hybrid DFT (HSE06) run on MnSrF6 [R-3m] finished: formation energy per atom = -3.11 eV atom⁻¹
DFT (r2SCAN) run on Ir3Hf2Mg [P4/mmm] finished: formation energy per atom = -0.88 eV atom⁻¹
MS2 run on Sb4SiSe4S4 [Imm2] finished: formation energy per atom = -0.29 eV atom⁻¹
DFT (r2SCAN) run on Rh5Sn [C2/m] finished: formation energy per atom = -0.13 eV atom⁻¹
SCAN+rVV10 run on AgNiSr3 [C2/m] (remark: doubtful: it includes the strain energy of another functional's geometry) finished: formation energy per atom = -0.10 eV atom⁻¹
hybrid DFT (HSE06) run on FeNb3Zr2 [R-3m] (remark: doubtful: it includes the strain energy of another functional's geometry) finished: formation energy per atom = 0.15 eV atom⁻¹
SG4 run on CaPb4Te2Se3 [Cm] (remark: doubtful: it includes the strain energy of another functional's geometry) finished: formation energy per atom = -0.69 eV atom⁻¹
PET-OMAD-S (machine-learned potential) run on Y2RhGa3 [P63/mmc] finished: formation energy per atom = -0.79 eV atom⁻¹
DFT (r2SCAN) run on Zn2YO6 [P-31m] finished: formation energy per atom = -1.13 eV atom⁻¹
MACE-MPA-0 (machine-learned potential) run on KSeO4 [P-1] finished: formation energy per atom = -1.12 eV atom⁻¹
hybrid DFT (HSE06) run on K2NiF6 [Fm-3m] finished: formation energy per atom = -2.35 eV atom⁻¹ [observed: formation enthalpy = -1963 kJ/mol (at 298 K, by solution calorimetry)]
OFR2 run on In8PdCa2 [P4/mmm] (remark: doubtful: it includes the strain energy of another functional's geometry) finished: formation energy per atom = -0.41 eV atom⁻¹
DFT (LDA) run on In2NaI3 [Immm] finished: formation energy per atom = -1.05 eV atom⁻¹
WC run on Co4Fe [I4/m] (remark: doubtful: it includes the strain energy of another functional's geometry) finished: formation energy per atom = 0.05 eV atom⁻¹
SG4 run on Na2ScSbSe4 [P2/m] finished: formation energy per atom = -1.08 eV atom⁻¹
r2SCAN+D3(BJ)-ATM+SOC run on GaInNa2Se4 [I-4] (remark: doubtful: it includes the strain energy of another functional's geometry) finished: formation energy per atom = -1.00 eV atom⁻¹